When K$_2$PuSe$_3$ (space group C2/m, no. 12) is calculated with HSE06, the computed least direct gap is 1.45 eV. We ran HSE06 on F$_6$RuY (space group R-3, no. 148) and found that its computed least direct gap is 2.81 eV. We ran GW (G₀W₀@r2SCAN) on C$_3$GaNSi$_3$ (space group Pm, no. 6) and found that its computed least direct gap is 4.58 eV, its quasiparticle weight at valence top is 0.80, its quasiparticle weight at conduction bottom is 0.83, its computed band gap with spin-orbit coupling is 3.94 eV and its computed least direct gap with spin-orbit coupling is 4.58 eV. When CuInHfS3 (space group Cmcm) is calculated with HSE06, the computed least direct gap is 1.51 eV, the computed band gap with spin-orbit coupling is 1.47 eV and the computed least direct gap with spin-orbit coupling is 1.51 eV. We ran HSE06 on As$_2$BeGeNa$_2$ (space group P3m1, no. 156) and found that its computed least direct gap is 1.76 eV and its computed band gap with spin-orbit coupling is 1.52 eV. We ran HSE06 on BiInSe$_3$ (space group R3m, no. 160) and found that its computed least direct gap is 1.27 eV, its computed band gap with spin-orbit coupling is 0.65 eV and its computed least direct gap with spin-orbit coupling is 0.70 eV. Measurements on BiInSe3 (alloy, R-3m) find a band gap of 0.85 eV (film, optical). When Ag2Cu3F8 (space group C2/m) is calculated with r2SCAN, the computed least direct gap is 0.84 eV. We ran HSE06 on Ac$_2$LiRbS$_4$ (space group Cmcm, no. 63) and found that its computed least direct gap is 3.11 eV, its computed band gap with spin-orbit coupling is 3.08 eV and its computed least direct gap with spin-orbit coupling is 3.11 eV. When AgAuCl$_6$K$_2$ (space group C2/m, no. 12) is calculated with r2SCAN+rVV10, the computed least direct gap is 0.56 eV and the computed band gap with spin-orbit coupling is 0.43 eV. We ran r2SCAN on B$_4$DyW (space group Pbam, no. 55) (remark: 4f levels left out) and found that its computed least direct gap is 0.42 eV, its computed band gap with spin-orbit coupling is 0.27 eV and its computed least direct gap with spin-orbit coupling is 0.42 eV. We ran r2SCAN on RbCmW$_2$O$_8$ (space group C2/c, no. 15) and found that its computed least direct gap is 3.56 eV. When Ca$_2$CoO$_6$Sc (space group P2$_1$/c, no. 14) is calculated with HSE06, the computed least direct gap is 1.78 eV. When C26H14Cl2N2O4 (space group P-1) is calculated with HSE06, the computed least direct gap is 1.78 eV and the computed band gap with spin-orbit coupling is 1.70 eV. We ran HSE06 on AtBiSe (space group P3m1, no. 156) and found that its computed least direct gap is 1.93 eV, its computed band gap with spin-orbit coupling is 0.32 eV and its computed least direct gap with spin-orbit coupling is 0.38 eV. When Ca$_3$Cu$_2$Mg$_2$P$_4$ (space group P-3m1, no. 164) is calculated with HSE06, the computed least direct gap is 1.99 eV and the computed band gap with spin-orbit coupling is 0.94 eV. When Cu$_2$NaPSe$_4$ (space group I-42m, no. 121) is calculated with r2SCAN, the computed least direct gap is 1.29 eV. When Ce$_2$Rb$_2$Se$_6$U (space group C2/m, no. 12) is calculated with HSE06, the computed least direct gap is 2.65 eV. When Cl$_4$FeK$_2$ (space group P2$_1$, no. 4) is calculated with HSE06, the computed least direct gap is 3.71 eV. When NpO$_6$RhRu (space group P-31c, no. 163) is calculated with r2SCAN, the computed least direct gap is 0.40 eV and the computed band gap with spin-orbit coupling is 0.36 eV. When Cl$_2$O$_2$Sr$_2$Zn (space group I4/mmm, no. 139) is calculated with HSE06, the computed least direct gap is 5.08 eV and the computed band gap with spin-orbit coupling is 3.36 eV. As measured, it has a band gap of 3.66 eV (powder, 295 K, diffuse reflectance). When BiS$_3$Sb (space group C2/m, no. 12) is calculated with HSE06, the computed least direct gap is 1.43 eV, the computed band gap with spin-orbit coupling is 1.10 eV and the computed least direct gap with spin-orbit coupling is 1.16 eV. We ran HSE06 on BaCuLaO$_3$ (space group Cmcm, no. 63) and found that its computed least direct gap is 3.87 eV and its computed band gap with spin-orbit coupling is 3.76 eV. When Br$_6$CsKV (space group Cm, no. 8) is calculated with r2SCAN+U+rVV10, the computed least direct gap is 0.60 eV. We ran HSE06 on Br$_4$CdCs$_2$ (space group P2$_1$/c, no. 14) and found that its computed least direct gap is 4.60 eV and its computed band gap with spin-orbit coupling is 4.51 eV.